First-principles data

Task: estimate the HSEsol+SOC result for the CsRbBr2F2(100) surface [I4mm, No. 107] (6.2 Å film).
Answer: computed smallest direct gap 2.334 eV

Q: What does r²SCAN+SOC give for the (010) surface of CaYAgS3 [P21/m] (7.8 Å film)?
A: The computed smallest direct gap is 2.374 eV.

Q: What does HISS give for the (110) surface of Al2NP [Pmc21] (6.0 Å film)?
A: The computed smallest direct gap is 3.492 eV.

Task: estimate the HSE12+SOC result for a 2D form of Pt2SSe2Te [P2_1, No. 4] (2 layers).
Answer: computed smallest direct gap 2.213 eV

Task: estimate the HSE06 hybrid DFT result for the (100) surface of Sr2Cu2ZnO2Se2 [I4/mmm] (6.0 Å film).
Answer: computed smallest direct gap 1.199 eV
Experimentally, bulk Sr2Cu2ZnO2Se2 (I4/mmm) has a band gap of 2.16 eV (powder, diffuse reflectance).

Task: estimate the HSE06+D3 result for InSb3S6 [Cmc2_1, No. 36].
Answer: computed smallest direct gap 2.089 eV

Q: What does HSE12 give for the (010) face of dirhodium trioxide(II) (7.7 Å film)?
A: The computed smallest direct gap is 1.406 eV.
As measured, bulk Rh2O3 (III, Pbca) has a band gap of 1.2 eV.

Q: What does HSE06 hybrid DFT give for the Ba2MgF6(100) surface [I4/mmm, No. 139] (4.0 Å film)?
A: The computed smallest direct gap is 8.279 eV.

Task: estimate the DFT-LDA result for the (001) surface of SnGeO4 [Pmmm] (9.8 Å film).
Answer: computed smallest direct gap 0.876 eV

Task: estimate the DFT (PBEsol) result for a (001) film of RbNaCdO2 (about 7 Å thick (on the ordered crystal's own axes), with Tl for the outermost Rb).
Answer: computed smallest direct gap 1.934 eV

Task: estimate the HSEsol result for the Fr2RbNbTe4(100) surface [I-42m, No. 121] (13.8 Å film) (remark: doubtful: the cells may differ in a second way, such as a distortion that only some of them made, so their differences needn't come from the stated change).
Answer: computed smallest direct gap 1.762 eV

Q: What does r²SCAN+rVV10 give for the (10-10) surface of Ga2AlAs3 [P31m] (18.0 Å film)?
A: The computed smallest direct gap is 1.531 eV.

Task: estimate the r2SCAN meta-GGA result for the (11-20) surface of CsLi2BiBr6 [R-3] (10.4 Å film).
Answer: computed smallest direct gap 3.125 eV

Q: What does HISS give for the BaScAuSe3(010) surface [P2_1/m, No. 11] (4.1 Å film)?
A: The computed smallest direct gap is 2.905 eV.

Task: estimate the MS0 result for CdSbP [C2, No. 5].
Answer: computed smallest direct gap 0.958 eV

Task: estimate the HSE06+D3 result for a 2D form of Mo2S2SeTe [C2/m, No. 12] (2 layers).
Answer: computed smallest direct gap 1.872 eV

Task: estimate the HSE06+D3 result for a 2D form of ZrTeS4 [P2/m, No. 10] (3 layers).
Answer: computed smallest direct gap 1.700 eV

Q: What does HSE06 hybrid DFT give for the Sr2Ca2SbBiO(100) surface [I4mm, No. 107] (4.8 Å film)?
A: The computed smallest direct gap is 0.956 eV.

Q: What does AM05 give for the Ba2PdPH(010) surface [P2_1/m, No. 11] (8.8 Å film)?
A: The computed smallest direct gap is 1.168 eV.

Q: What does HSE06 hybrid DFT give for the Cd2SeTe(010) surface [Cm, No. 8] (6.7 Å film)?
A: The computed smallest direct gap is 2.436 eV.

Q: What does r2SCAN meta-GGA give for the (11-20) surface of BaPtTeO6 [P312] (7.9 Å film) (remark: doubtful: the cells may differ in a second way, such as a distortion that only some of them made, so their differences needn't come from the stated change)?
A: The computed smallest direct gap is 0.835 eV.

Task: estimate the HSE06 hybrid DFT result for the Pb3Sn2S3Se2(110) surface [I4mm, No. 107] (5.9 Å film).
Answer: computed smallest direct gap 1.958 eV

Q: What does HSE12s+SOC give for the Zn4S3Te(11-20) surface [R3m, No. 160] (3.9 Å film)?
A: The computed smallest direct gap is 3.745 eV.

Task: estimate the sX-LDA result for a (100) thin film of strontium trisulfide (about 13 Å thick).
Answer: computed smallest direct gap 1.906 eV

Task: estimate the HSE06 hybrid DFT result for the HgZn3STe3(010) surface [Amm2, No. 38] (8.5 Å film).
Answer: computed smallest direct gap 1.061 eV

Q: What does DFT (PBEsol) give for ScGaAl2O6 [P-3m1, No. 164]?
A: The computed smallest direct gap is 3.373 eV.

Task: estimate the r2SCAN meta-GGA result for the gallium(II) oxide(010) surface [Immm, No. 71] (4.0 Å film).
Answer: computed smallest direct gap 3.130 eV

Q: What does HSE06@PBE give for a 2D form of Ga2SeS [R3m, No. 160] (1 layer)?
A: The computed smallest direct gap is 3.280 eV.

Q: What does DFT-LDA give for TlCdFBr2 [P21/m]?
A: The computed smallest direct gap is 3.120 eV.

Q: What does HSE06 hybrid DFT give for the Cd3Zn2SSe4(11-20) surface [R3m, No. 160] (8.3 Å film)?
A: The computed smallest direct gap is 2.473 eV.

Q: What does HSE06 hybrid DFT give for OsGa2 [Fddd, No. 70]?
A: The computed smallest direct gap is 1.595 eV.

Task: estimate the HISS result for the LiRuO3(001) surface [Pnma, No. 62] (10.0 Å film) (remark: doubtful).
Answer: computed smallest direct gap 0.997 eV